compound, system, expt., theory, atomic volume [Å^3/atom]
fluorite-type NiSi2, under uniaxial strain of -1.5% in the [001] direction, unstrained NiSi2 (Fm-3m): volume 13.17 Å³/atom (diffraction), vdW-DF, 14.3